Compound  Space group  Case  Method  Remark  Highest phonon wavenumber at q = 0 (without LO–TO splitting) [cm-1]  expt.
NiSn  P6₃/mmc  -  optB88-vdW  without LO-TO splitting  239  -
HfGaAl  Imma  -  PET-OMat-S (machine-learned potential)  without LO-TO splitting  443  -
CaAu₄ZnIn  I4̄m2  -  SevenNet-l3i5 (machine-learned potential)  without LO-TO splitting  198  -
Zn₃Mg₂STe₄  R3m  on the lattice of Cd3Mg2STe4  SevenNet-l3i5 (machine-learned potential)  without LO-TO splitting  273  -
Zn₂Ge  Fm3̄m  on the lattice of Zn2Si  HSE06  without LO-TO splitting  180  -
NiGaO₃  P6₃/mmc  -  SevenNet-0 (machine-learned potential)  without LO-TO splitting  581  -
ordered Mg₀.₂Cd₀.₈O  I4̄  -0.75% uniaxial strain along [001]  r2SCAN  without LO-TO splitting  518  -
NiAs-type AlAs  P6₃/mmc  +2.4% biaxial strain in the (0001) plane, other dimensions held  HSE06  without LO-TO splitting  403  unstrained AlAs (zinc blende, F-43m): highest zone-centre phonon = 363 cm⁻¹ (Raman)
BaSrAg2P2  P-3m1  -  r2SCAN  without LO-TO splitting  227  -
HfPt3S8  P-3m1  -  MACE-MPA-0+D3(BJ) (machine-learned potential)  without LO-TO splitting  334  -
Na₄Au₂PSb  Amm2  -  HISS  without LO-TO splitting  329  -
Cd₄ZnS₄Se  R3m  +2.4% biaxial strain in the (0001) plane  PBEsol  without LO-TO splitting  310  -
Cd₃In₃P₃Se₂S  Cm  at 0.5 GPa  SevenNet-l3i5 (machine-learned potential)  without LO-TO splitting  320  -
O1-NiO₂  P3̄m1  -  rVV10  doubtful: it relaxed to a cell whose proportions differ from the given one's by over 8%; without LO-TO splitting  613  -
delta′-NbN  -  at 2.5 GPa  PBEsol  without LO-TO splitting  669  -
TaNbGe  Fmmm  on the lattice of TaNbSi  HSE06  without LO-TO splitting  340  -
ordered Cd₀.₂₅Zn₀.₇₅Te  R3m  -  PBEsol  without LO-TO splitting  193  -
Ba₂Pt₂SnSbGe₄  Amm2  -  r2SCAN  without LO-TO splitting  212  -
Sr₂CN₂F₂  P3̄m1  -1% uniaxial strain along [1-100]  HSE06  without LO-TO splitting  2155  -
CsK₂I₃  P3̄m1  -  HSE06  without LO-TO splitting  119  -
C54 TiGe₂  Fddd  +0.5% biaxial strain in the (001) plane  PBEsol  without LO-TO splitting  317  -
VPd2Pt  P4/mmm  -2.4% biaxial strain in the (100) plane  SevenNet-l3i5 (machine-learned potential)  without LO-TO splitting  235  -
AgSn₂Te₃  Immm  +3% uniaxial strain along [010], other dimensions held  r2SCAN  without LO-TO splitting  116  -
SrCaSn2O6  Imm2  -  PBEsol  without LO-TO splitting  723  -
HfTe₂  P6₃mc  -1% biaxial strain in the (0001) plane  rVV10  without LO-TO splitting  178  -
rock-salt CaO  Fm3̄m  -2% biaxial strain in the (110) plane  BLYP+D3  without LO-TO splitting  337  unstrained CaO (Fm-3m): highest zone-centre phonon = 311 cm⁻¹
C₂ZnN₂S₂  P2₁/c  -  MACE-MPA-0+D3(BJ) (machine-learned potential)  without LO-TO splitting  2144  -
PtS  P4₂/m  -4.5% uniaxial strain along [110]  PET-MAD-S 1.6 (machine-learned potential)  without LO-TO splitting  442  -
ThCr2Si2-type SrRh₂As₂  -  +3.6% uniaxial strain along [001]  CHGNet 0.3.0 (machine-learned potential)  without LO-TO splitting  201  -
CuAl  P6/mmm  on the lattice of NiAl  EAM (force field)  without LO-TO splitting  316  -
Mg₂Ti₂Pd  I4/mmm  -  HSE06  without LO-TO splitting  258  -
CaCuO2  P4/mmm  -0.75% uniaxial strain along [110]  HSE06  without LO-TO splitting  608  CaCuO2 (infinite-layer, P4/mmm): highest zone-centre phonon = 573 cm⁻¹ (film, 300 K, infrared reflectivity)